Calculated properties

Crystal; Space group; Case; Method; Remark; Result; measured
AlGa4PSb4; Cm; -; PET-MAD-S 1.6 (machine-learned potential); -; volume 27 Å³ per atom; -
Hg2SeTe; Fmmm; -; GGA-PBE; -; "density 8.832 g/cm³; mean distance to the nearest neighbour 2.869 Å; lattice constant a 7.470 Å; lattice constant b 9.079 Å; lattice constant c 13.48 Å; mean distance from the Hg site to its first shell of neighbours 3.339 Å"; -
Co2NiPt5Si8; Cm; -; MACE-MPA-0 (machine-learned potential); -; formation energy -0.6 eV per atom; -
NbO8W3; Cm; -; GGA-PBE; -; density of states within about 0.4 eV of the Fermi level 0.305 states/eV per atom; -
zinc-blende gallium bismide; F-43m; at the lattice parameters of GaSb; PET-OMat-S (machine-learned potential); without LO-TO splitting; highest zone-center phonon frequency 201 cm⁻¹; -
NbWO4; Cmmm; +3% biaxial strain in the (001) plane, other dimensions held; LAK; -; density of states within about 0.2 eV of the Fermi level 0.509 states/eV per atom; -
MoNTi; I-4m2; -; WC; -; density of states within about 0.2 eV of the Fermi level 0.544 states/eV per atom; -
AuKS5; Ibam; +3.6% shear, axes [010] and [001]; GGA-PBE; doubtful: the differences between the cells may be largely numerical noise or rounding; hole mass (harmonic mean over directions) 1.802 m_e; -
BiSbTe3; C2/m; -; r2SCAN+D3(BJ); -; volume 34 Å³ per atom; -
IrNi3Si4; Cc; -0.8% uniaxial strain parallel to [001]; r²SCAN; -; volume 13 Å³ per atom; -
CoIr2Ru; C2/m; (001) biaxial strain, ε = -0.8%; GGA-PBE; -; net magnetic moment 0.3 μB per atom; -
Ga2Ge2Te5; P-3m1; (0001) biaxial strain, ε = +1.2%; rev-vdW-DF2; -; mean in-plane stress, positive in tension 0.789 GPa; -
BN2Sc; P-6m2; -; LDA; doubtful: it relaxed to a cell whose proportions differ from the given one's by over 8%; formation energy 0.0 eV per atom; -
FIn2Sb; P-6m2; under 1 GPa pressure; rev-vdW-DF2; -; change in volume -3.746 %; -
B2Mo3P2W3; Amm2; -; GGA-PBEsol; -; formation energy -0.3 eV per atom; -
cubic BAs; F-43m; +1% biaxial strain in the (001) plane, other dimensions held; GGA-PBE; -; "energy relative to the unstrained cell 2.770 meV/atom; mean in-plane stress, positive in tension 3.165 GPa"; -
H3TeCCl3; P2_1/c; +2% uniaxial strain parallel to [010]; rev-vdW-DF2; -; volume 19 Å³ per atom; unstrained H3TeCCl3 (P21/c): volume 18.84 Å³/atom (diffraction)
CaO6PbTi2; P4/mmm; under 3 GPa pressure; HSEsol; -; computed smallest direct gap 3.416 eV; -
S2Se2WZr; P3m1; -; rev-vdW-DF2; -; volume 21 Å³ per atom; -
La2LuO6Sc; Pm; -; MACE-MPA-0 (machine-learned potential); -; volume 17 Å³ per atom; -
HgKSb; P6_3/mmc; -; GGA-PBE; -; formation energy -0.4 eV per atom; -
Br3Ca2Cl; Pm; -1.2% uniaxial strain parallel to [001]; MACE-MPA-0 (machine-learned potential); -; volume 33 Å³ per atom; -
wurtzite InN; P63mc; -1.5% biaxial strain in the (0001) plane; GGA-PBEsol; -; "lattice constant a 3.478 Å; lattice constant c 5.771 Å; density 7.077 g/cm³; mean distance to the nearest neighbour 2.138 Å; shortest distance from N to its first shell of neighbours 2.138 Å; longest distance from N to its first shell of neighbours 2.152 Å"; "unstrained InN (P63mc): a = 3.533, c = 5.692 Å; unstrained InN (wurtzite, P63mc): density 6.88 g/cm³ (300 K)"
MnFeCo2Ni4; C2/m; -3.6% uniaxial strain along [001]; GGA-PBEsol; -; volume 10 Å³ per atom; -
AlGaIn2Se6; R3; -0.5% uniaxial strain parallel to [11-20]; PET-MAD-S 1.6 (machine-learned potential); -; "energy relative to the unstrained cell 0.127 meV/atom; uniaxial stress, positive in tension -0.368 GPa"; -
titanium monocarbide; P6_3/mmc; -; GFN1-xTB (tight binding); -; volume 12 Å³ per atom; TiC (Fm-3m): volume 10.13 Å³/atom (diffraction)
HfN2Ta; P-6m2; under 6 GPa pressure; GGA-PBEsol; -; lowest optical phonon at the zone centre (negative if imaginary) 123.7 cm⁻¹; -
C2GeTi; P6_3mc; -; PBE0; -; computed smallest direct gap 2.943 eV; -
MnTiO3; R3c; +3% biaxial strain in the (0001) plane; GGA-PBE; -; "largest spin moment on one atom 4.349 μB; energy relative to the unstrained cell 17.20 meV/atom; mean in-plane stress, positive in tension 8.555 GPa"; unstrained MnTiO3 (R3c): ordered moment 3.9 μB (for Mn, at 2 K, by neutron diffraction)
AgPtZr2; P4/mmm; at the lattice parameters of Zr2PtCu; GGA-PBEsol; -; "mean distance to the nearest neighbour 2.818 Å; mean distance from the Ag site to its 8 nearest neighbours 2.862 Å"; -
GaInSe2; R3m; -; LDA; doubtful: the gap is so narrow that the bands may be crossed or inverted; computed smallest direct gap 0.131 eV; -
GeSi; Amm2; (100) biaxial strain, ε = +1.2%; Tersoff (force field); -; "energy relative to the unstrained cell 3.579 meV/atom; mean in-plane stress, positive in tension 2.199 GPa"; -